[r²SCAN] CuGaTi2O6 (space group C2/m, #12) (remark: without LO-TO splitting): highest-frequency Γ mode without LO–TO splitting = 712 cm-1
[r²SCAN, for the best-conducting or the mean polarisation] LaIrAs (space group I4_1md, #109) (remark: above a zero of ε1 at 0.79 eV that is too damped to count): lowest plasmon energy for the electric field along the most conductive direction or averaged over directions = 14.36 eV
[Boltzmann equation in r²SCAN+U] KFePtO4 (space group Pmmn, #59): κC/(κP + κC) at room temperature (r2SCAN+U phonon BTE) = 3.69 %, mode-averaged phonon linewidth normalized by frequency at room temperature in r2SCAN with a Hubbard U correction = 1.4 %
[rev-vdW-DF2] Hf2S (space group P6_3/mmc, #194): formation energy per atom = -1.02 eV atom⁻¹
[r²SCAN+rVV10] RuN3Cl2 (space group C2/m), (20-1) surface: E_surf = 0.10 J m-2
[r²SCAN] ScMgAl6 (space group Fm-3m): formation energy per atom = -0.21 eV atom⁻¹
[r²SCAN+rVV10] CaHgSi (space group F-43m), (110) surface: E_surf = 0.75 J m-2
[r²SCAN+rVV10] Cs4Ta2S11 (space group Pca21), (001) surface, another cut (remark: may be polar): E_surf = 0.36 J m-2
[r²SCAN] CaFeO3 (space group Pnma, #62), (010) face: ionization energy = 5.87 eV
[HSE] YRhTe (space group F-43m, #216): theoretical bandgap = 0.97 eV
[HSE] pyrochlore La2Hf2O7 (space group Fd-3m, #227): theoretical minimum direct band gap = 5.95 eV, theoretical Eg (with SOC) = 5.87 eV, volumetric mass density = 7.95 g/cm³, formation energy with respect to competing phases = -66 meV atom⁻¹; vs measured: density = 7.84 g/cm³ (pyrochlore); La2Hf2O7 (pyrochlore, Fd-3m): optical gap = 5.55 eV (film, indirect, annealed at 950 C, transmittance Tauc plot)
[G₀W₀@r²SCAN, with spin-orbit coupling where it matters, averaged at 300 K, over all directions] ilmenite-type MgGeO3 (space group R-3, #148): direction-averaged hole mass from G0W0 = 2.12 m_e
[HSE] NaPbZrVO6 (space group R3m, #160): theoretical minimum direct band gap = 3.16 eV
[r²SCAN] Rh3Sn2Ge (space group P-62m, #189): theoretical bandgap = 0.00 eV
[r²SCAN] Zr6In2N (space group Fm-3m, #225) (remark: the magnetic order is undecided): magnetic moment per atom = 0.11 μB/atom
[TASK] Cd2HfO4 (space group Pnma, #62): theoretical difference between the minimum direct gap and the fundamental gap with the TASK functional = 0.00 eV
[r²SCAN] ScHf2N3 (space group P6_3mc, #186), (20-23) face: E_surf = 2.26 J m-2
[Meep, on r²SCAN+rVV10 with the gap of HSE06] Zn2Ru5Te12 (space group Pmn2_1, #31), gap: HSE06, wavelength: 365, period: 100, width: 30, height: 150: 365 nm extinction ratio as a wire-grid polarizer = 56.2 dB, wire-grid polarizer transmittance at 365 nm = 57 %
[Boltzmann equation in r²SCAN] Mg2GeO4 (space group Fd-3m, #227), temperature: 300: direction-averaged lattice contribution to the thermal conductivity at room temperature from Boltzmann transport theory at the r2SCAN level = 34.13 W m⁻¹ K⁻¹, smallest principal value of the lattice thermal conductivity tensor at room temperature from the Boltzmann transport equation with r²SCAN = 34.13 W m⁻¹ K⁻¹, r2SCAN Boltzmann-transport lattice thermal conductivity anisotropy (highest/lowest direction) at room temperature = 1.00, r2SCAN BTE mode-averaged phonon linewidth normalized by frequency at room temperature = 0.80 %, Wigner coherence term as a fraction of the total lattice thermal conductivity at room temperature (r2SCAN, Boltzmann transport) = 2.00 %
[r²SCAN] GdRu2Sb (space group Fm-3m, #225): volumetric mass density = 11.21 g/cm³, formation energy with respect to competing phases = 287 meV atom⁻¹, cohesive energy per atom = 5.18 eV atom⁻¹
[r²SCAN+rVV10] InSn2Cl5 (space group I4/mcm, #140), (301) face: E_surf = 0.26 J m-2
[r²SCAN] Sr3In4Ga2As6 (space group C2/c), (001) surface: E_surf = 0.84 J m-2
[r²SCAN] ZnBe15O16 (space group R3m, #160): V/N = 7.1 Å3/atom
[r²SCAN+rVV10] CoSbS (space group P213): V/N = 16.3 Å3/atom; vs measured: CoSbS (Pmn21): volume = 17.15 Å³/atom (diffraction)
[r²SCAN+rVV10] CsCu2VTe4 (space group C2, #5): V/N = 30.5 Å3/atom
[HSE] Cu3NiPd2O6 (space group I4_122, #98): theoretical bandgap = 2.94 eV
[r²SCAN] Rh5Si3 (space group Pbam, #55): current spin polarization P (majority minus minority) = 0.00 %, smallest principal value of the plasma frequency tensor = 2.18 eV, highest Drude plasma frequency along any direction = 3.06 eV, resistivity–MFP product = 19.1 10⁻¹⁶ Ω m², minimum ρλ over the transport axes = 16.4 10⁻¹⁶ Ω m², resistivity scaling figure of merit ρ0 × λ (worst axis) = 28.5 10⁻¹⁶ Ω m²
[r²SCAN] CoSc2RhTe2 (space group P-4m2), (112) surface, no spin: E_surf = 1.15 J m-2
[r²SCAN] Pt8Ir2Te3Se17 (space group Pm, #6): theoretical minimum direct band gap = 0.55 eV
[HSE] monoclinic Y2O3 (space group C2/m): theoretical minimum direct band gap = 5.82 eV; vs measured: Y2O3 (Ia-3): band gap = 5.6 eV (approximate)
[r²SCAN+rVV10] WTe3O9 (space group R-3): magnetic moment per atom = 0.00 μB/atom
[isotropic Eliashberg theory in PBEsol] Ti5ON4 (space group R-3m, #166): isotropic Migdal–Eliashberg critical temperature = 20.3 K